Calculated properties

TASK predicts that Mn2GeS4 (I-42m) (same cell size and shape as Mn2GeSe4) has a magnetic moment of 0.00 μB per atom.
r2SCAN+rVV10 gives FePtNi10 (C2/m) (-0.8% uniaxial strain along [010]) a magnetic moment of 0.91 μB per atom.
HSE12s gives V2Co3Al (P4/mmm) a magnetic moment of 0.86 μB per atom.
DFT-PBEsol gives NiF3 (Pm-3m) a magnetic moment of 0.12 μB per atom.
MS0 predicts that Ru3Mo3N4 (P4mm) has a magnetic moment of 0.17 μB per atom.
r2SCAN-L predicts that fct FePt (uniaxial [100] strain of +3%) has a magnetic moment of 1.71 μB per atom. When unstrained FePt (P4/mmm) is measured, the net moment is 1.7 μB/atom.
HSE06+D3(BJ) predicts that TiVTaS6 (P3m1) (on the lattice of TiSnTaS6) has a magnetic moment of 0.12 μB per atom.
DFT-r2SCAN predicts that Gd2N (R-3m) has a magnetic moment of 5.07 μB per atom.
optB86b-vdW predicts that FeCo3Pd2 (P2/m) has a magnetic moment of 1.42 μB per atom.
DFT-HSE06 predicts that FeO (Cmcm) has a magnetic moment of 0.00 μB per atom.
DFT-HSE06 predicts that CaRhMnSi2 (I-4m2) has a magnetic moment of 0.70 μB per atom.
DFT-PBEsol predicts that antiperovskite Mn3AgN (Pm-3m) (remark: not the ground state) has a magnetic moment of 1.47 μB per atom.
DFT-HSE06 gives Ni4N (Pm-3m) (+2.4% biaxial strain in the (001) plane, other dimensions held) (remark: doubtful: the cells may be in different spin or electronic states, so their differences needn't come from the stated change) a magnetic moment of 0.49 μB per atom.
DFT-r2SCAN gives B2 NiMn (Pm-3m) (+4.5% uniaxial strain along [001], other dimensions held) a magnetic moment of 2.41 μB per atom.
DFT-PBEsol predicts that Ta3Ti2CN4 (P3m1) has a magnetic moment of 0.07 μB per atom.
DFT-HSE06 predicts that FeNi2Ag (R-3m) has a magnetic moment of 1.24 μB per atom.
mBEEF gives GdIr2Si2 (I4/mmm) a magnetic moment of 0.00 μB per atom.
DFT-PBEsol gives Mn2Fe4Al3In3 (I4/mmm) (remark: doubtful) a magnetic moment of 0.98 μB per atom.
DFT (LDA) gives ScTiMn4 (F-43m) a magnetic moment of 0.00 μB per atom.
DFT-HSE06 predicts that FeCo5 (P-62m) (remark: doubtful: the cell isn't fully relaxed) has a magnetic moment of 2.20 μB per atom.
DFT (LDA) gives L10 MnPd (uniaxial [001] strain of +2%) a magnetic moment of 0.00 μB per atom.
DFT-r2SCAN gives CoAg2SnTe4 (I-42m) (remark: not the ground state) a magnetic moment of 0.36 μB per atom.
DFT (LDA) predicts that L21 ScCo2Sn (external pressure of 20 GPa) has a magnetic moment of 0.23 μB per atom. As measured, ScCo2Sn (Fm-3m) at ambient pressure has a saturation moment per atom of 0.255 μB (at 4.2 or 5 K).
DFT-PBEsol predicts that NiPt (C2/m) has a magnetic moment of 0.50 μB per atom. When NiPt (disordered, Fm-3m) is measured, the saturation moment per atom is 0.25 μB (disordered, vibrating sample magnetometer).